Br_Se in rock-salt lead(II) selenide (substitution level 1/16) was studied in HSE06, where its calculated largest energy gap near the Fermi level equals 0.583 eV and its calculated occupied-unoccupied gap equals 0.000 eV. When undoped PbSe (halite, Fm-3m) is measured, the band gap is 0.26 eV (298 K).
tetragonal titania [#87] was studied in HSE06, where its calculated largest energy gap near the Fermi level equals 3.117 eV and its calculated occupied-unoccupied gap equals 3.117 eV. When TiO2 (phase not stated) is measured, the band gap is 3.0 eV (bulk).
Sc_Y (8-fold site) in orthorhombic Y3SbO7 [#63] (substitution level 1/12) was studied in r²SCAN+rVV10, where its calculated largest energy gap near the Fermi level equals 3.823 eV and its calculated occupied-unoccupied gap equals 3.823 eV.
Within PBEsol, Sb substituting for S (next to 5 Pb and 1 Sr) in SrPb3S4 [Cmmm] (1 in 16) is found to have a calculated largest energy gap near the Fermi level of 0.494 eV and a calculated occupied-unoccupied gap of 0.000 eV.
Within B3LYP, orthorhombic PdCsCl3 [#72] is found to have a calculated largest energy gap near the Fermi level of 3.430 eV and a calculated occupied-unoccupied gap of 3.430 eV.
Ga_Mg (site 2 of 2) in orthorhombic magnesium orthovanadate [#64] (substitution level 1/6) was studied in v2-sregTM, where its calculated largest energy gap near the Fermi level equals 3.129 eV and its calculated occupied-unoccupied gap equals 0.000 eV. As measured, undoped Mg3V2O8 (Cmce) has an optical gap of 3.85 eV (fundamental absorption boundary, optical absorption).
Neutral V_O in rhombohedral barium tin oxide [#148] (supercell size: 40 atoms) was studied in DD-RSH-CAM, where its calculated largest energy gap near the Fermi level equals 3.984 eV and its calculated occupied-unoccupied gap equals 3.984 eV. Experimentally, undoped BaSnO3 (perovskite, Pm-3m) has a band gap of 3.1 eV.
Br_Cl in trigonal SrH12O6Cl2 [#150] (substitution level 1/4) was studied in HSE06, where its calculated largest energy gap near the Fermi level equals 5.972 eV and its calculated occupied-unoccupied gap equals 5.972 eV.
C_N (4-fold site) in rhombohedral sodium azide (substitution level 1/39) was studied in BEEF-vdW, where its calculated largest energy gap near the Fermi level equals 3.246 eV and its calculated occupied-unoccupied gap equals 0.000 eV.
Y_In (site 1 of 3) in monoclinic Al3GaIn3N7 [#8] (substitution level 1/6) was studied in HSE06, where its calculated largest energy gap near the Fermi level equals 2.282 eV and its calculated occupied-unoccupied gap equals 2.282 eV.
orthorhombic Cd6SSe2Te3 [#25] was studied in r²SCAN+SOC, where its calculated largest energy gap near the Fermi level equals 0.715 eV and its calculated occupied-unoccupied gap equals 0.715 eV.
Te_Al (site 3 of 3) in orthorhombic aluminum tetraoxycarbide [#36] (substitution level 1/24) was studied in r2SCAN (remark: doubtful), where its calculated largest energy gap near the Fermi level equals 1.380 eV.
Within DSH, tetragonal Cd4AsSe2I [#121] is found to have a calculated largest energy gap near the Fermi level of 1.556 eV and a calculated occupied-unoccupied gap of 1.556 eV.
Within LDA, neutral V_S (site 8 of 8) in trigonal Zn5Hg2MgS8 [#156] (supercell size: 48 atoms) is found to have a calculated largest energy gap near the Fermi level of 0.648 eV and a calculated occupied-unoccupied gap of 0.648 eV.
KMgTlSiTe4 [I222] was studied in HSE06, where its calculated largest energy gap near the Fermi level equals 2.291 eV and its calculated occupied-unoccupied gap equals 2.291 eV.
A neutral Al vacancy in CaAlB3O7 [Cmme] (48-atom cell) was studied in HSE06, where its calculated largest energy gap near the Fermi level equals 4.520 eV, its calculated occupied-unoccupied gap equals 0.000 eV, its net μ_spin per cell equals 3 μB and its largest local spin magnetic moment μ_spin equals 0.616 μB.
Within PBEsol, Ge_Si in wurtz-stannite ZnAg2SiS4 (substitution level 1/4) is found to have a calculated largest energy gap near the Fermi level of 1.128 eV and a calculated occupied-unoccupied gap of 1.128 eV. Experimentally, undoped ZnAg2SiS4 (Pc) has an optical gap of 3.28 eV.
F_O (5-fold site) in monoclinic ZnSr2TeO6 [#12] (substitution level 1/24) was studied in PBEsol, where its calculated largest energy gap near the Fermi level equals 1.308 eV and its calculated occupied-unoccupied gap equals 0.000 eV. As measured, undoped ZnSr2TeO6 (C2/m) has a band gap of 4.14 eV (powder, 298 K, diffuse reflectance).
Within HSE06, Br_Te (site 3 of 4) in monoclinic Zn5Mg3Se4Te4 [#6] (substitution level 1/8) is found to have a calculated largest energy gap near the Fermi level of 1.912 eV and a calculated occupied-unoccupied gap of 0.000 eV.
Within HSE06, Mg_Pb in rock-salt lead(II) sulfide (6.25% Mg-doped) is found to have a calculated largest energy gap near the Fermi level of 0.830 eV and a calculated occupied-unoccupied gap of 0.830 eV. In experiments on undoped PbS (Fm-3m), the band gap is 0.4 eV (bulk).
Within DD-RSH-CAM+SOC, tetragonal Pb5HfO8 [#117] (well-separated dopants) is found to have a calculated largest energy gap near the Fermi level of 3.361 eV and a calculated occupied-unoccupied gap of 3.361 eV.
Within DD-r²SCANH, a neutral Te vacancy (site 1 of 3) in Ga8Te3Se4S [Pm] (32-atom cell) is found to have a calculated largest energy gap near the Fermi level of 1.027 eV and a calculated occupied-unoccupied gap of 1.027 eV.
Within r²SCAN50, neutral V_Co in tetragonal CoK5SeO2 [#123] (supercell size: 36 atoms) (remark: doubtful) is found to have a calculated largest energy gap near the Fermi level of 2.747 eV.
A two-dimensional structure of CoAuF6 was studied in BEEF-vdW, where its calculated largest energy gap near the Fermi level equals 0.795 eV and its calculated occupied-unoccupied gap equals 0.795 eV.